According to r²SCAN, MnSe in #166 has a volume of 19.9 Å³ per atom. Measurements on MnSe (P63mc) find a volume of 24.70 Å³/atom (diffraction).